When AlB3N2As2 [P3m1] (on the lattice of AlB3N2P2) is calculated with GGA-PBEsol, the mean distance to the nearest neighbour is 1.786 Å and the mean distance from the As site to its 4 nearest neighbours is 1.943 Å.
We ran MACE-MPA-0 (machine-learned potential) on B1 caesium iodide (+1.5% biaxial strain in the (001) plane) and found that its energy relative to the unstrained cell is 2.066 meV/atom and its mean in-plane stress, positive in tension is 0.364 GPa.
When trigonal HgZn2STe2 [P3m1, trigonal] is calculated with PET-OMat-S (machine-learned potential), the formation energy is -0.37 eV/atom.
We ran LDA on cubic Fe4Co3Pd [Im-3m, cubic] (-1.5% uniaxial strain along [111]) and found that its density of states within about 0.2 eV of the Fermi level is 1.204 states/eV per atom, its spin polarisation near the Fermi level is -74.85 %, its largest spin moment on one atom is 2.622 μB, its energy relative to the unstrained cell is 2.749 meV/atom and its uniaxial stress, positive in tension is -5.511 GPa.
We ran GGA-PBEsol on InGaAs2 [P-4m2] (on the lattice of InGaP2) and found that its computed smallest direct gap is 0.469 eV. Measurements on unstrained Ga0.5In0.5As (alloy, F-43m) find a band gap of 0.75 eV.
We ran GGA-PBEsol on WC-type vanadium(III) nitride [P-6m2, hexagonal] and found that its mean Fermi velocity is 2.544 10⁵ m/s.
When Ga2AlAs3 [Imm2] (+3% uniaxial strain along [010], other dimensions held) is calculated with GFN1-xTB (tight binding), the energy relative to the unstrained cell is 6.017 meV/atom and the uniaxial stress, positive in tension is 2.683 GPa.
When BaPbRu2O6 [I-42m] is calculated with LAK, the magnetic moment is 0.40 μB/atom.
When trigonal Ti4In2CN [P-3m1, trigonal] (-3% uniaxial strain along [11-20]) is calculated with MACE-MPA-0 (machine-learned potential), the volume is 14.7 Å³/atom.
We ran r²SCAN on cubic lead(II) titanate [Pm-3m, cubic] and found that its volume is 12.2 Å³/atom. In the lab, PbTiO3 (P4mm) shows a volume of 12.68 Å³/atom (298 K, diffraction).
We ran optB88-vdW on hexagonal iron monogermanide [P6/mmm, hexagonal] and found that its volume is 14.6 Å³/atom. Measurements on FeGe (P213) find a volume of 12.89 Å³/atom (diffraction).
We ran r²SCAN on a 2D form of MoSSe (+2% biaxial strain in its plane) and found that its mean distance to the nearest neighbour is 2.467 Å, its height between the outermost atoms is 3.165 Å, its shortest distance from S to its first shell of neighbours is 2.431 Å and its longest distance from S to its first shell of neighbours is 2.431 Å.
We ran r²SCAN on hexagonal Zn3TlPAs2 [P-6m2, hexagonal] (+1% biaxial strain in the (0001) plane) and found that its lattice constant a is 3.992 Å, its lattice constant c is 11.10 Å, its density is 6.303 g/cm³, its mean distance to the nearest neighbour is 2.514 Å, its shortest distance from P to its first shell of neighbours is 2.305 Å and its longest distance from P to its first shell of neighbours is 2.413 Å.
We ran HSE on a 2D form of titanium disulphide (TiS2) and found that its computed band gap is 0.73 eV.
When VCr3B3C [Amm2] (-1.6% biaxial strain in the (001) plane) is calculated with MACE-MPA-0 (machine-learned potential), the energy relative to the unstrained cell is 9.273 meV/atom and the mean in-plane stress, positive in tension is -11.60 GPa.
We ran GGA-PBE on trigonal LaIrNiAs2 [P3221, trigonal] and found that its volume is 20.0 Å³/atom.
When monoclinic W4MoN5 [Cm, monoclinic] (at 8 GPa) is calculated with r²SCAN, the longest distance from W to its first shell of neighbours is 2.195 Å and the change in volume is -1.998 %.
When trigonal GaAl2P3 [P3m1, trigonal] is calculated with PBE0@PBE, the computed smallest direct gap is 3.761 eV.
We ran GLLB-SC on rhombohedral Li8GeO6 [R-3, rhombohedral] (+1.6% biaxial strain in the (0001) plane, other dimensions held) and found that its computed band gap is 6.92 eV.
We ran GW (G0W0@PBE) on 2H-stannic sulfide [P-3m1, trigonal] (-3.6% biaxial strain in the (0001) plane) and found that its computed smallest direct gap is 2.738 eV. Experimentally, unstrained SnS2 (CdI2 type, P-3m1) has a smallest direct gap of 2.88 eV (single crystal, forbidden direct transitions, optical absorption).
When trigonal Ti2VS4Se2 [P3m1, trigonal] is calculated with PBE+D3(BJ), the formation energy is -1.16 eV/atom.
We ran rev-vdW-DF2 on orthorhombic TiSiTe2 [Pmm2, orthorhombic] and found that its density is 5.505 g/cm³, its mean distance to the nearest neighbour is 2.712 Å, its lattice constant a is 3.735 Å, its lattice constant b is 3.760 Å, its lattice constant c is 7.112 Å and its mean distance from the Te site to its first shell of neighbours is 2.863 Å.
We ran GGA-PBEsol on fcc Ir [Fm-3m] (at 20 GPa) and found that its density of states within about 0.2 eV of the Fermi level is 0.827 states/eV per atom and its mean Fermi velocity is 8.543 10⁵ m/s.
We ran GGA-PBEsol on orthorhombic In2AlSb2As [Imm2, orthorhombic] and found that its density is 5.253 g/cm³, its mean distance to the nearest neighbour is 2.613 Å, its lattice constant a is 4.398 Å, its lattice constant b is 13.28 Å, its lattice constant c is 6.226 Å and its mean distance from the Al site to its 4 nearest neighbours is 2.597 Å.